## C6H6IAs (P21/m)
r²SCAN+D3(BJ) results
computed band gap: 2.55 eV

## 9R-barium metasilicate, +1.5% (0001) biaxial strain, out-of-plane dimension fixed
r²SCAN results
mean electron mass: 0.41 electron masses

## C3H20N4S10 (Fmm2)
HSE06+D3(BJ) results
computed band gap: 2.44 eV

## Zn$_3$Cd$_3$S$_2$Se$_4$ (P3m1)
PET-MAD-S 1.6 (machine-learned potential) results
volume: 24.6 Å³ per atom

## KMgCuSe2 (P2/c)
PBEsol results
mean electron mass: 0.34 electron masses

## CsCuF4 (P4/mmm)
MS-PBEl results
reflectance at 589 nm: 4.640 %
refractive index at 589 nm: 0.863
extinction coefficient at 589 nm: 0.386
refractive index at 193 nm: 1.321
extinction coefficient at 193 nm: 0.022

## Ga4N2PAs (P3m1), P3m1 order with 10% unlike pairs
optB88-vdW results
density of states within about 0.4 eV of the Fermi level: 0.072 states/eV per atom

## Nb$_2$Mg$_3$O$_8$ (C2/m), [100] axis strained uniaxially by -3%
DD-RSH-CAM results
onset of strong absorption (10 per μm): 8.023 eV
reflectance at 589 nm: 8.341 %
refractive index at 589 nm: 1.812
extinction coefficient at 589 nm: 0.000
refractive index at 193 nm: 2.067
extinction coefficient at 193 nm: 0.000

## C$_2$H$_6$Hg (P2$_1$/c), +1.12% [001]/[010] shear strain
DD-r²SCANH results
computed band gap: 6.79 eV

## TiSc$_2$N$_3$ (I4/mmm)
r²SCAN results
lattice constant a: 3.117 Å
lattice constant c: 13.17 Å
density: 4.667 g/cm³
mean distance to the nearest neighbour: 2.146 Å

## BiFe$_2$SbO$_8$ (Immm)
MACE-MPA-0 (machine-learned potential) results
volume: 12.1 Å³ per atom

## Pb2HfZrO6 (P4/mmm)
MGGAC results
remark: doubtful
hole mass (harmonic mean over directions): 0.490 m_e

## HfCu$_2$Cs$_2$Se$_4$ (P2), 50% unlike-species pairs, C222 ordering
HSE06 results
lattice constant a: 5.989 Å
lattice constant b: 5.823 Å
lattice constant c: 8.031 Å
density: 5.671 g/cm³
mean distance to the nearest neighbour: 2.775 Å

## C$_{14}$H$_4$S$_{12}$ (P-1), -3% (001) biaxial strain
mTASK results
remark: doubtful
hole mass (harmonic mean over directions): 1.903 m_e

## HgCdSe$_2$ (P-4m2)
PET-OMat-S (machine-learned potential) results
shear modulus (Hill average): 14.75 GPa
Young's modulus (Hill average): 39.67 GPa
elastic constant C11: 67.27 GPa
elastic constant C12: 23.91 GPa
elastic constant C13: 36.94 GPa
elastic constant C33: 53.01 GPa

## Zn$_3$Ga$_2$RuLu$_3$ (P-62m)
PET-OMat-S (machine-learned potential) results
energy of formation: -0.44 eV per atom

## Al$_2$CuIr$_2$MnZr$_2$ (Fmm2)
PET-OMat-S (machine-learned potential) results
energy of formation: -0.60 eV per atom

## Ruddlesden–Popper Ti$_3$Sr$_4$O$_{10}$, at 9 GPa
r²SCAN results
mean electron mass: 0.63 electron masses

## 2H-germanium, +1.5% (11-20) biaxial strain
GFN1-xTB (tight binding) results
volume: 24.8 Å³ per atom
experiment: unstrained Ge (Fd-3m): volume = 22.64 Å³/atom (298 K, diffraction)

## Cu$_2$CaO$_3$ (Pmmn), [100] axis strained uniaxially by -1.5%
HISS results
volume: 12.1 Å³ per atom

## ZnCdCa$_2$Se$_4$ (Amm2)
PBEsol results
volume: 29.6 Å³ per atom

## Hf$_2$Al$_2$BaO$_8$ (P-3), keeping the BaAl$_2$Ti$_2$O$_8$ lattice
SevenNet-l3i5 (machine-learned potential) results
bulk modulus: 93 GPa

## TlC$_4$O$_2$F$_2$ (P-1)
r²SCAN results
volume: 13.3 Å³ per atom
experiment: volume = 13.59 Å³/atom (293 K, diffraction)

## SnIn$_2$AgAu$_2$ (R3m), -3.6% (0001) biaxial strain
r²SCAN results
volume: 22.5 Å³ per atom

## orthorhombic cesium lead bromide (Pnma)
r²SCAN results
onset of strong absorption (10 per μm): 4.190 eV
reflectance at 589 nm: 12.47 %
refractive index at 589 nm: 2.092
extinction coefficient at 589 nm: 0.000
refractive index at 193 nm: 1.232
extinction coefficient at 193 nm: 1.503

## AlInSb$_2$ (P3m1)
HSE06@PBE results
computed smallest direct gap: 0.944 eV

## TcKCl$_6$ (R-3m)
PBEsol results
volume: 25.1 Å³ per atom

## CaAuBi (P4/nmm)
PBEsol results
elastic constant C33: 81.54 GPa
elastic constant C44: 6.69 GPa
Poisson's ratio (Hill average): 0.378
longitudinal speed of sound in a polycrystal: 2.474 km/s
transverse speed of sound in a polycrystal: 1.097 km/s
elastic Debye temperature: 123.7 K

## AuLiTi (I4mm)
PBEsol+SOC results
remark: not the ground state
net moment: 0.22 μB per atom

## AuMgF$_5$ (P-1)
HSE06 results
volume: 14.3 Å³ per atom

## ZnRu$_4$Ni$_2$Hf (Amm2), -2.25% (001) biaxial strain, out-of-plane dimension fixed
HSEsol results
density of states within about 0.2 eV of the Fermi level: 0.600 states/eV per atom
energy relative to the unstrained cell: 24.45 meV/atom
mean in-plane stress, positive in tension: -14.09 GPa

## ZrIn$_2$Cl$_6$ (P-31m), at 4.5 GPa
r²SCAN+rVV10 results
computed band gap: 1.47 eV